We ran HSE06 on Fe3(PO4)2 (space group P21/c) and found that its highest magnetic moment on any atom is 3.43 μ_B, its magnetization is 0.00 T and its energy gain of the FM state over the most stable alternative spin configuration is -6 meV per magnetic atom.
When monoclinic In4 Mn2 O9 (space group Cm) is calculated with r²SCAN+U, the highest magnetic moment on any atom is 3.25 μ_B, the magnetization is 0.00 T and the energy gain of the FM state over the most stable alternative spin configuration is -52.3 meV per magnetic atom.
When PdOsCl7 (space group P42/mmc) is calculated with r²SCAN, the highest magnetic moment on any atom is 1.10 μ_B, the magnetization is 0.00 T and the unsigned degree of spin polarisation at EF is 0.0 %.
When tetragonal Ca1 Mn2 Sb2 (space group I4/mmm) is calculated with r²SCAN+rVV10, the highest magnetic moment on any atom is 4.04 μ_B, the magnetization is 0.00 T and the energy gain of the FM state over the most stable alternative spin configuration is -278 meV per magnetic atom. Experimentally, Ca1 Mn2 Sb2 (trigonal CaAl2Si2-type, P-3m1) has an ordered moment of 2.8 μB (for Mn, neutron diffraction).
When monoclinic Ba1 Ca1 Fe4 O7 (space group Cc) is calculated with r²SCAN+U, the highest magnetic moment on any atom is 3.69 μ_B, the magnetization is 0.00 T and the energy gain of the FM state over the most stable alternative spin configuration is -127 meV per magnetic atom.
When cubic perovskite strontium cobaltite is calculated with r²SCAN, the highest magnetic moment on any atom is 2.17 μ_B, the magnetization is 0.60 T, the unsigned degree of spin polarisation at EF is 64 % and the energy gain of the FM state over the most stable alternative spin configuration is 11 meV per magnetic atom. Experiment gives it an ordered moment of 2.1 μB (cubic perovskite, polycrystal, for Co, electrochemical synthesis) and a saturation moment per atom of 0.5 μB (cubic perovskite).
We ran r²SCAN on monoclinic Ce2 Fe1 N6 Re1 (space group P2₁/c) and found that its highest magnetic moment on any atom is 2.05 μ_B, its magnetization is 0.23 T, its unsigned degree of spin polarisation at EF is 23 % and its energy gain of the FM state over the most stable alternative spin configuration is 8 meV per magnetic atom.
We ran r²SCAN+rVV10 on orthorhombic Br6 Na1 O2 U2 (space group Immm) and found that its highest magnetic moment on any atom is 1.27 μ_B, its magnetization is 0.00 T and its energy gain of the FM state over the most stable alternative spin configuration is -9 meV per magnetic atom.
When monoclinic Co1 Na2 O3 (space group C2/m) is calculated with r²SCAN+U, the highest magnetic moment on any atom is 1.00 μ_B, the magnetization is 0.00 T and the energy gain of the FM state over the most stable alternative spin configuration is -16.3 meV per magnetic atom.
We ran r²SCAN on tetragonal O6 Ru1 Sb1 V1 (space group P4₂nm) and found that its highest magnetic moment on any atom is 1.31 μ_B, its magnetization is 0.00 T and its unsigned degree of spin polarisation at EF is 0.0 %.
When monoclinic Co3 Ni2 Rh1 (space group C2/m) is calculated with r²SCAN+rVV10, the highest magnetic moment on any atom is 2.03 μ_B, the magnetization is 1.39 T, the unsigned degree of spin polarisation at EF is 72 % and the energy gain of the FM state over the most stable alternative spin configuration is 112 meV per magnetic atom.
We ran r²SCAN on orthorhombic Co1 Mn1 Na2 O4 (space group Imma) and found that its highest magnetic moment on any atom is 2.63 μ_B, its magnetization is 0.00 T and its energy gain of the FM state over the most stable alternative spin configuration is -65.3 meV per magnetic atom.
We ran r²SCAN on tetragonal Co1 Mn1 N2 (space group I-42d) and found that its highest magnetic moment on any atom is 2.22 μ_B, its magnetization is 0.00 T and its unsigned degree of spin polarisation at EF is 97 %.
When tetragonal K1 Mn2 Sb1 Te1 (space group I4mm) is calculated with r²SCAN, the highest magnetic moment on any atom is 4.19 μ_B, the magnetization is 0.00 T and the energy gain of the FM state over the most stable alternative spin configuration is -333 meV per magnetic atom.
We ran r²SCAN on tetragonal As2 Fe1 La1 Ni1 (space group I-4m2) and found that its highest magnetic moment on any atom is 2.63 μ_B, its magnetization is 0.00 T, its unsigned degree of spin polarisation at EF is 0.0 % and its energy gain of the FM state over the most stable alternative spin configuration is -172 meV per magnetic atom.
We ran PBE on cubic Co1 S1 Se1 (space group P2₁3) and found that its highest magnetic moment on any atom is 0.84 μ_B, its magnetization is 0.24 T, its unsigned degree of spin polarisation at EF is 38 % and its energy gain of the FM state over the most stable alternative spin configuration is 22 meV per magnetic atom.